## YSc3Al2N6 in C2/m, neutral Y-on-Sc antisite (site 2 of 2), 36-atom cell
optB86b-vdW results
calculated widest DOS gap near the Fermi level E_F: 0.342 eV
calculated occupied-unoccupied gap: 0.342 eV

## monoclinic caesium diuranate (Cs2U2O7) in C2/m, neutral U monovacancy (V_U), 33-atom cell
HSE results
remark: doubtful: a hybrid seldom loses a moment, so this one has probably kept a false state from its start
calculated widest DOS gap near the Fermi level E_F: 2.360 eV
calculated occupied-unoccupied gap: 0.380 eV
total spin magnetic moment of the cell: 0.000 μB
maximum atom-resolved spin moment: 0.391 μB

## trigonal ordered Mg0.5Zn0.5S0.625Se0.375 in P3m1, Te-on-Se substitution (Te_Se) (site 3 of 3), 1 in 9
HSE results
calculated widest DOS gap near the Fermi level E_F: 2.570 eV
calculated occupied-unoccupied gap: 2.570 eV

## orthorhombic ordered Sc0.25Al0.75N in Amm2, neutral O interstitial (O_i), 64-atom cell
GGA-PBEsol results
remark: doubtful: the cell isn't fully relaxed
calculated widest DOS gap near the Fermi level E_F: 2.558 eV
calculated occupied-unoccupied gap: 2.558 eV

## orthorhombic MoMg3N3 in Cmcm, C-on-N substitution (C_N) (site 2 of 2), 1 in 12
LDA results
remark: doubtful: the cells may differ in a second way, such as a distortion that only some of them made, so their differences needn't come from the stated change
calculated widest DOS gap near the Fermi level E_F: 0.495 eV

## monoclinic NaH3N2C2O3 in P21/m, P-on-O substitution (P_O) (site 1 of 3), 1 in 12
HISS results
calculated widest DOS gap near the Fermi level E_F: 2.229 eV
calculated occupied-unoccupied gap: 2.229 eV
total spin magnetic moment of the cell: 1 μB
maximum atom-resolved spin moment: 0.267 μB

## Ba2Lu2O5 in P4/mmm
HSE results
calculated widest DOS gap near the Fermi level E_F: 3.428 eV
calculated occupied-unoccupied gap: 3.428 eV

## Li2BaAs2 in I4/mmm
HSE results
calculated widest DOS gap near the Fermi level E_F: 0.625 eV
calculated occupied-unoccupied gap: 0.625 eV

## Mg2SrI6, Cl-on-I substitution (Cl_I) (next to 2 Mg and 1 Sr) in a sheet, 1 in 18
HSE results
calculated widest DOS gap near the Fermi level E_F: 4.561 eV
calculated occupied-unoccupied gap: 4.561 eV

## NaScAs2O7 in C2, neutral O vacancy (site 1 of 4), 33-atom cell
LDA results
calculated widest DOS gap near the Fermi level E_F: 2.501 eV
calculated occupied-unoccupied gap: 2.501 eV

## monoclinic scandium sesquiselenide (Sc2Se3) in C2/c, Ti-on-Sc substitution (Ti_Sc) (site 1 of 2), 1 in 12
DD-r2SCANH results
remark: doubtful
calculated widest DOS gap near the Fermi level E_F: 0.927 eV
calculated occupied-unoccupied gap: 0.927 eV
measured: undoped Sc2Se3 (Fddd): band gap 2.13 eV

## paraelectric barium aluminum oxide, Zr-on-Al substitution (Zr_Al), 1 in 12
LDA results
calculated widest DOS gap near the Fermi level E_F: 3.351 eV
calculated occupied-unoccupied gap: 0.000 eV
measured: BaAl2O4 (P63): optical gap 6.5 eV (roughly, at 10 K, by ultraviolet excitation spectroscopy, on a powder)

## orthorhombic ditantalum pentoxide (Ta2O5) in Cmmm, Mo-on-Ta substitution (Mo_Ta), 8.33% Mo
GGA-PBEsol results
calculated widest DOS gap near the Fermi level E_F: 1.693 eV
calculated occupied-unoccupied gap: 0.098 eV
measured: undoped Ta2O5 (phase not stated): band gap 3.9 eV

## trigonal ScYN2 in P-3m1, neutral Y monovacancy (V_Y) (site 1 of 2), 48-atom cell
r²SCAN results
remark: doubtful: the moment doesn't fit the electron count, so bands are partly filled on this k-mesh
calculated widest DOS gap near the Fermi level E_F: 0.501 eV
calculated occupied-unoccupied gap: 0.000 eV

## chalcopyrite cadmium germanium diarsenide, Li-on-Ge substitution (Li_Ge), 10% Li
r²SCAN results
calculated widest DOS gap near the Fermi level E_F: 0.330 eV
calculated occupied-unoccupied gap: 0.000 eV
measured: undoped CdGeAs2 (I-42d): band gap 0.53 eV (0 K)

## BS2 in P21/c, Te substituting for S (site 2 of 4), 3.12% Te
mTASK results
calculated widest DOS gap near the Fermi level E_F: 3.186 eV
calculated occupied-unoccupied gap: 3.186 eV